DFT results

| formula | space group | system | theory | remark | result | experiment |
|---|---|---|---|---|---|---|
| AlCuSTe | I2₁2₁2₁ | Cl replacing S (Cl_S), 1 in every 8 substituted | HSE06 | - | substitution energy 1.8 eV | - |
| tetragonal spinel copper chromite | - | - | r2SCAN | - | spin polarisation of the electronic states near the Fermi level 99.77 %; largest atomic spin magnetic moment 2.467 μ_B | ordered moment 2.61 μB (for Cr, the total of its ferrimagnetic and antiferromagnetic components, at 2 K, by neutron diffraction, on a powder) |
| InPt₂Sc | - | film, in (110) orientation,, ~9 Å thick, outermost In replaced by Al | MS0 | - | density of states N(E) averaged over approximately E_F ± 0.2 eV 0.425 states/eV per atom | - |
| YGaF6 | Fm-3m | (001) surface, 4.1 Å film | r2SCAN+D3(BJ)-ATM | - | calculated band-gap energy 5.2 eV | - |
| AuSn | - | film, in (110) orientation,, ~15 Å thick, outermost Sn replaced by Bi | r2SCAN | - | workfunction 4.2 eV | - |
| CoO₆RhSr | P312 | neutral native Rh interstitial (Rhᵢ), 27-atom host supercell, chemical potentials taken from the elemental phases | r2SCAN | - | ΔE_f -2.1 eV | - |
| Sr2ZnAsBi | Cmc21 | neutral Sr vacancy (10-fold site), 30-atom cell | PBEsol | - | calculated widest DOS gap near the Fermi level E_F 0.286 eV; calculated ε(lowest unoccupied) − ε(highest occupied) 0.000 eV | - |
| Au₆La₅Sr | C2/m | Ga replacing Au (Ga_Au) (next to 6 Au, 6 La and 2 Sr), 1 in every 18 substituted | GAM | - | density of states N(E) averaged over approximately E_F ± 0.4 eV 1.271 states/eV per atom | - |
| Co₃Ni₈ | C2/m | - | PET-OMat-S (machine-learned potential) | - | frequency of the lowest Γ-point optical mode (negative values denote imaginary frequencies) 113.0 1/cm | - |
| AuSb₃Sn₄ | Pmn2₁ | - | r2SCAN+SOC | doubtful: it includes the strain energy of another functional's geometry | heat of formation 0.0 eV/atom | - |
| HgNV₆Zn | I4/mmm | - | PBEsol | - | heat of formation -0.3 eV/atom | - |
| CoCuNi₂ | R3̄m | - | PBEsol+DMFT | - | calculated band-gap energy 0.0 eV | - |
| bismuth sulfobromide | P2₁/m | isolated sheet, 5-layer | HISS | - | electron effective mass m* 0.28 m_e | - |
| CoFePt | I4mm | (110) surface plane, thickness t = 9.5 Å | PBEsol | - | nearest-neighbor distance averaged over all atoms 2.427 angstrom; film thickness (nucleus to nucleus) 7.592 angstrom; minimum nearest-neighbour distance 2.307 angstrom | - |
| GaNZr₂ | R3m | neutral missing Zr atom (V_Zr) (site 1 of 2), 28-atom host supercell, chemical potentials taken from the elemental phases | r2SCAN-L | doubtful: it includes the strain energy of another functional's geometry | ΔE_f 3.2 eV | - |
| AlB2-type tungsten diboride | - | - | rev-vdW-DF2 | - | density of states N(E) averaged over approximately E_F ± 0.4 eV 0.455 states/eV per atom | - |
| BrCl₅Cs₂Os | I4mm | S replacing Br (S_Br), 1 in every 4 substituted | r2SCAN+D3(BJ)-ATM | - | substitution energy 0.9 eV | - |
| A15 tungsten | - | substitutional Ir impurity (Ir_W) (12-fold site), 1 in every 32 substituted | r2SCAN | - | lattice parameter along the a axis 5.044 angstrom; ⟨d_NN⟩ (dopant site, 12-fold coordination) 2.817 angstrom; volumetric strain based on volume per atom -0.513 % | - |
| ordered In₀.₈₇₅Ga₀.₁₂₅Se | R3m | - | rVV10 | - | heat of formation -0.5 eV/atom | - |
| O₇Ti₆ | C2/m | N replacing O (N_O) (site 3 of 4), 1 in every 14 substituted | SCAN+rVV10 | - | density of states N(E) averaged over approximately E_F ± 0.4 eV 0.401 states/eV per atom | - |
| L12 NbRu₃ | - | - | LDA | - | density of states N(E) averaged over approximately E_F ± 0.4 eV 1.091 states/eV per atom | - |
| WMo3S4Se2Te2 | P3m1 | neutral Se vacancy (site 2 of 2), 36-atom cell, from the pure elements | rev-vdW-DF2 | - | ΔE_f 2.9 eV | - |
| In3P2As | Pmn21 | (100) surface, 10.5 Å film | PBEsol | - | CBM depth below vacuum 4.1 eV | - |
| BaMgO₂ | Pnma | - | PBEsol | - | average volume per atom 15 Å³ per atom | - |